{"compound": "Sn2Te3", "space_group": "Pnma", "method": "r²SCAN+rVV10", "calculated band gap [eV]": 0.00}
{"compound": "ordered In0.2Al0.8N(100) slab", "space_group": "I-4", "system": "film thickness 7.1 Å", "expt.": "In0.2Al0.8N (alloy, P63mc): band gap 4.44 eV (film, in the basal plane, 300 K, spectroscopic ellipsometry)", "method": "r²SCAN+SOC", "calculated band gap [eV]": 0.87}
{"compound": "LaRhNiAl2", "space_group": "P4/nmm", "system": "(100) surface, 8.5 Å film", "method": "HSEsol", "calculated band gap [eV]": 0.00}
{"compound": "N2S3Cl2", "space_group": "P2_1", "method": "r²SCAN+D4", "calculated band gap [eV]": 1.76}
{"compound": "BaPdP", "system": "(11-20) film, about 8 Å thick (on the ordered crystal's own axes), with La for the outermost Ba", "method": "HISS", "calculated band gap [eV]": 0.00}
{"compound": "CuAg4(101) slab", "space_group": "P4/nmm", "system": "film thickness 11.3 Å", "method": "HSE", "calculated band gap [eV]": 0.00}
{"compound": "ScPtSn", "space_group": "P63mc", "system": "(11-20) surface, 9.0 Å film", "method": "HSE", "calculated band gap [eV]": 0.00}
{"compound": "Bi2Sb4SeTe8", "space_group": "Cm", "system": "sheet, 1 layer", "method": "HSEsol", "calculated band gap [eV]": 1.10}
{"compound": "Co4Ni5Pt", "space_group": "Amm2", "method": "r²SCAN", "calculated band gap [eV]": 0.00}
{"compound": "CaCsHClF", "space_group": "Pmmm", "method": "MS0", "calculated band gap [eV]": 4.25}
{"compound": "Pb5S2SeTe2", "space_group": "Imm2", "system": "(010) surface, 9.3 Å film", "method": "mTASK", "calculated band gap [eV]": 1.80}
{"compound": "Cu4Mg2Ca", "system": "(100) thin film, about 13 Å thick, orientation given in the ordered crystal's axes, with lithium in place of the outermost copper", "method": "HSE", "calculated band gap [eV]": 0.00}
{"compound": "Co2EuP2(100) slab", "space_group": "I4/mmm", "system": "film thickness 7.6 Å", "expt.": "bulk Co2EuP2 (I4/mmm): band gap 0 eV (a metal, no gap)", "method": "r²SCAN", "calculated band gap [eV]": 0.00}
{"compound": "double perovskite RhZnLa2O6(010) slab", "system": "film thickness 8.5 Å", "method": "HSE", "calculated band gap [eV]": 1.51}
{"compound": "ordered Ga0.8Al0.2As(100) slab", "space_group": "Imm2", "system": "film thickness 4.0 Å", "expt.": "Ga0.8Al0.2As (alloy, F-43m): band gap 1.7 eV (film, host layers of quantum well solar cell)", "method": "GGA-PBEsol", "calculated band gap [eV]": 1.62}
{"compound": "L12 Rh3Sc", "method": "r²SCAN+rVV10", "calculated band gap [eV]": 0.00}
{"compound": "Ag3LaSb2(10-10) slab", "space_group": "P-3m1", "system": "film thickness 16.0 Å", "method": "mBEEF", "calculated band gap [eV]": 0.00}
{"compound": "Pt3Co2(110) slab", "space_group": "I4/mmm", "system": "film thickness 7.6 Å", "method": "HSE", "calculated band gap [eV]": 0.00}
{"compound": "SnWS2Te2", "space_group": "Cm", "system": "two-dimensional (2D) nanosheet, 2L", "method": "optB88-vdW", "calculated band gap [eV]": 0.00}
{"compound": "NiAu2Zn", "space_group": "P4mm", "method": "HSE", "calculated band gap [eV]": 0.00}
{"compound": "Bi2SnBa2(010) slab", "space_group": "Immm", "system": "film thickness 11.1 Å", "method": "HSE", "calculated band gap [eV]": 0.00}
{"compound": "RuMoGe2", "space_group": "P2_1", "method": "HSE", "calculated band gap [eV]": 0.00}
{"compound": "PbGaIO6", "space_group": "P312", "method": "r²SCAN+rVV10", "calculated band gap [eV]": 2.25}
{"compound": "NiRh2Cs2S4(110) slab", "space_group": "Fmmm", "system": "film thickness 10.1 Å", "method": "LDA", "remark": "doubtful: the gap is so narrow that the bands may be crossed or inverted", "calculated band gap [eV]": 0.06}